We ran TASK on ordered GeS0.5Se0.5 [Pmn2_1] (-1.2% biaxial strain in the (010) plane) and found that its theoretical minimum direct band gap is 1.456 eV. Measurements on unstrained GeS0.5Se0.5 (alloy, Pnma) find a smallest direct gap of 1.38 eV (polarised absorption and photoreflectance).
When chalcopyrite copper gallium selenide (-0.8% biaxial strain in the (001) plane) is calculated with PBEsol, the mean atomic volume is 21.4 Å³ per atom. In experiments on unstrained CuGaSe2 (I-42d), the volume is 21.76 Å³/atom (293 K, diffraction).
When KTiPBr2 [P-6m2] is calculated with PBEsol, the ΔHf is -1.09 eV/atom.
When WNbS4 [P-3m1] is calculated with r2SCAN (remark: doubtful: it includes the strain energy of another functional's geometry), the ΔHf is -0.99 eV/atom.
When CaCeFe2O6 [R32] is calculated with PBEsol, the total magnetic moment per atom is 0.54 μB/atom.
We ran TPSS on Cd4HfSnO8 [P2/m] (at 5 GPa) and found that its me* is 0.20 m_0.
We ran r2SCAN on a sheet of InGaS2 and found that its lowest ω_opt(Γ) (< 0 if imaginary) is 57.17 cm-1.
We ran r2SCAN on α-sodium molybdate and found that its me* is 4.83 m_0.
We ran HSE06@PBE on a sheet of SnSO4 (-1% biaxial strain in its plane) and found that its VBM depth below vacuum is 8.77 eV.
When La4HfZr2O12 [R-3] (+2% uniaxial strain along [11-20]) is calculated with PBEsol, the c is 26.19 Å, the theoretical density is 7.163 g/cc, the average nearest-neighbor distance is 2.135 Å, the minimum first-shell distance around O is 2.044 Å, the distance from O to its farthest first-shell neighbor is 2.457 Å and the mean lateral strain ε_lat is -0.643 %.
We ran r2SCAN on LiCaMnF6 [Cc] and found that its total magnetic moment per atom is 0.44 μB/atom.
We ran PBE on VMn3O8 [C2/m] (remark: doubtful) and found that its total magnetic moment per atom is 0.30 μB/atom.
We ran LDA on ScIn3O6 [R32] (R32 order with 50% unlike pairs) (remark: doubtful: it includes the strain energy of another functional's geometry) and found that its total energy with respect to the R3-ordered phase is 0.922 meV per atom.
We ran PBEsol on Pd5AuSn2 [Amm2] and found that its a-axis length is 4.630 Å, its lattice parameter b is 5.723 Å, its c is 9.701 Å, its theoretical density is 12.49 g/cc, its average nearest-neighbor distance is 2.783 Å and its minimum first-shell distance around Au is 2.775 Å.
When CdPtBr6 [R-3m] is calculated with PET-MAD-S 1.6+D3(BJ) (machine-learned potential) (remark: without LO-TO splitting), the top zone-centre optical mode is 224 cm-1.
We ran PBE on ordered Si0.5Ge0.5 [C2/c] (at 0.5 GPa) and found that its mean atomic volume is 22.0 Å³ per atom.
We ran PBEsol0 on In3ScN4 [P3m1] and found that its theoretical minimum direct band gap is 2.152 eV.
When ScIn2GaO6 [R3] (+2% biaxial strain in the (0001) plane) is calculated with PBE, the hole effective mass (harmonic mean over directions) is 1.907 m_0 and the average of the two in-plane principal stresses (tension taken as positive) is 6.290 GPa.
When ordered InGa0.5Al0.5Se3 [P-6m2] is calculated with SevenNet-0 (machine-learned potential), the elastic constant C44 is 17.94 GPa, the Poisson's ratio from the Hill-averaged bulk and shear moduli is 0.446, the longitudinal sound velocity vl (polycrystalline) is 3.451 km s⁻¹, the polycrystalline transverse sound velocity is 1.075 km s⁻¹ and the Debye characteristic temperature from elastic data is 124.0 K.
When MnPt2Ni9 [P4/mmm] is calculated with PET-OMat-S (machine-learned potential), the lowest ω_opt(Γ) (< 0 if imaginary) is 81.50 cm-1.
We ran LDA on 1T-RhTe2 [P-3m1] (remark: without LO-TO splitting) and found that its top zone-centre optical mode is 203 cm-1.
We ran r2SCAN on Ti6CN5 [C2/m] (+2.25% biaxial strain in the (100) plane, other dimensions held) and found that its electronic density of states near the Fermi level (within about 0.4 eV) is 0.368 states/eV per atom, its total energy per atom referenced to zero strain is 19.50 meV per atom and its average of the two in-plane principal stresses (tension taken as positive) is 14.18 GPa.
When ordered In0.5Ga0.5AlO3 [Cm] (+3% biaxial strain in the (100) plane) is calculated with PBE+D3(BJ), the me* is 0.29 m_0.
We ran r2SCAN on TiCrBi [P-62m] (remark: doubtful) and found that its mean atomic volume is 20.3 Å³ per atom.
We ran r2SCAN on In2GaP3 [Imm2] and found that its mean atomic volume is 23.8 Å³ per atom.
We ran PBEsol on Ru3RhAl4 [P4/mmm] (P4/mmm order with 33% unlike pairs) and found that its mean atomic volume is 13.2 Å³ per atom.
When Ge2CO6 [C222] (at 5 GPa) is calculated with PBE, the mean atomic volume is 12.8 Å³ per atom.
We ran PET-OMat-S (machine-learned potential) on Fe2Co2Pt3 [I4mm] and found that its ΔHf is -0.11 eV/atom.
We ran PBEsol on FeAu7 [I4/mmm] and found that its a-axis length is 5.715 Å, its c is 8.108 Å, its theoretical density is 17.99 g/cc, its average nearest-neighbor distance is 2.858 Å, its minimum first-shell distance around Fe is 2.858 Å and its distance from Fe to its farthest first-shell neighbor is 2.862 Å.
When SnSi5 [P31m] is calculated with PBE (remark: doubtful: the gap is so narrow that the bands may be inverted), the me* is 0.29 m_0.
We ran PBEsol+U on Ti4InAlO2 [P-6m2] (+1.6% biaxial strain in the (10-10) plane, other dimensions held) and found that its electronic density of states near the Fermi level (within about 0.2 eV) is 0.685 states/eV per atom.
We ran PBE on NaMnAs [P4/nmm] (+4.5% shear strain between [110] and [001]) and found that its maximum spin magnetic moment on a single atom is 3.428 μ_B, its total energy per atom referenced to zero strain is 2.897 meV per atom and its shear stress component is 1.038 GPa. Measurements on unstrained NaMnAs (P4/nmm) find an ordered moment of 4.01 μB (powder, for Mn, 14 K, neutron diffraction).